First-principles data

PET-MAD-S 1.6 (machine-learned potential) run on rhombohedral AlInN4Sc2 [R-3m, #166], +1% [0001] uniaxial strain finished: elastic strain energy = 1.423 meV per atom, uniaxial stress (+ tensile, − compressive) = 4.137 GPa
r2SCAN+SOC run on tetragonal CuTiZr [I4mm, #107] finished: average volume per atom = 17 Å³/atom
r2SCAN run on tetragonal Ca4Cd4GeSi3 [I4mm, #107] finished: maximum zone-centre phonon frequency ω_max of the modelled cell = 257.0 cm^-1, E_mix (ref. CaCdGe and CaCdSi, both P4/nmm) = 0.076 meV per atom
r2SCAN run on L12 titanium trialuminide [Pm-3m, #221], +0.5% [110] uniaxial strain finished: density of states within about 0.2 eV of the Fermi energy = 0.553 states/eV per atom, average vF = 5.398 10⁵ m/s, elastic strain energy = 0.252 meV per atom, uniaxial stress (+ tensile, − compressive) = 0.999 GPa
BLYP run on tetragonal Al3Co2Ga3Ti4 [I4/mmm, #139] finished: net spin moment = 0.1 μB/atom
PBEsol run on tetragonal BiGa2Rh4SbTa4 [I-4, #82] finished: formation energy per atom = -0.4 eV/atom
r2SCAN run on rhombohedral Al3GaN4 [R-3m, #166], uniaxial strain ∥ [1-100]: +1.5%, transverse dimensions constant finished: mean nearest-neighbour (NN) spacing = 2.038 Å, distance from aluminum to the closest atom in its first coordination shell = 2.027 Å, largest Al–ligand distance in the first coordination shell = 2.055 Å
PET-OMat-S+D3(BJ) (machine-learned potential) run on orthorhombic As3In5P2 [Imm2, #44] finished: lowest optical-branch frequency at the BZ center (negative for an imaginary mode) = 44.95 cm^-1, Tr(κL)/3 at 300 K = 24.87 W/mK, directionally averaged lattice thermal conductivity at 300 K without isotope scattering = 24.92 W/mK
PBEsol run on rhombohedral Ba4SSe3 [R-3m, #166] finished: reciprocal of the direction-averaged inverse hole effective mass = 0.490 m_e, Hill-averaged shear modulus GH = 23.50 GPa, VRH-averaged elastic modulus E = 59.34 GPa, single-crystal elastic constant C11 = 71.19 GPa, single-crystal elastic constant C12 = 22.98 GPa
r2SCAN run on Nb4ZnSnC2 [P-6m2] finished: electron-phonon resistivity at 300 K = 48 μΩ cm
rigid-ion Morse (force field) run on tetragonal CoMgO2 [P4/mmm, #123] (remark: not the ground state) finished: Hill-averaged shear modulus GH = 97.87 GPa, VRH-averaged elastic modulus E = 244.9 GPa, single-crystal elastic constant C11 = 298.9 GPa, single-crystal elastic constant C12 = 86.62 GPa, single-crystal elastic constant C13 = 106.1 GPa, single-crystal elastic constant C33 = 280.9 GPa
WC run on Na3As-type trisodium antimonide finished: computed Eg = 0.4 eV [experimental value: band gap 1.1 eV (hexagonal, n-type photocathode)]
r2SCAN run on Au2CuSb2Sn [R3m] (remark: doubtful: it relaxed to a cell whose proportions differ from the given one's by over 8%) finished: average volume per atom = 24 Å³/atom
r2SCAN+rVV10 run on tetragonal Co2LiP2 [I4/mmm, #139], constrained to the MgCo2P2 lattice finished: density of states within about 0.2 eV of the Fermi energy = 0.570 states/eV per atom
r2SCAN run on CuAgB2Se4 [P-1] (remark: doubtful: the cell and its end members may not have kept one structure) finished: E_mix (ref. CuBSe2 and AgBSe2, both C2/m) = -4.354 meV per atom
PBEsol run on cubic Ir4SrY [F-43m, #216], constrained to the CaYIr4 lattice (remark: doubtful) finished: electron-phonon resistivity at 300 K = 126 μΩ cm
HSE06 run on hexagonal Au5Mn [P-62m, #189] finished: computed Eg = 0.0 eV
r2SCAN run on tetragonal Co2InZn [P4/mmm, #123] finished: lowest optical-branch frequency at the BZ center (negative for an imaginary mode) = 91.29 cm^-1
PET-OMAD-S (machine-learned potential) run on tetragonal AlCuMg2S4 [I-4, #82] finished: lowest optical-branch frequency at the BZ center (negative for an imaginary mode) = 95.28 cm^-1
r2SCAN-L run on LaIr2B2N [Fmmm] finished: density of states within about 0.4 eV of the Fermi energy = 0.185 states/eV per atom
PBEsol run on rhombohedral AuCs3Rb2Sb2 [R-3m, #166] finished: Debye temperature from elastic constants = 113.5 K
SevenNet-l3i5 (machine-learned potential) run on VAu5 [P2/m] finished: average volume per atom = 18 Å³/atom
LDA run on hexagonal CuRbTe [P-6m2, #187] finished: formation energy per atom = -0.5 eV/atom
r2SCAN run on B19 VPt [Pmma] finished: average volume per atom = 14 Å³/atom [experimental value: VPt (P4/mmm): volume 14.08 Å³/atom (diffraction)]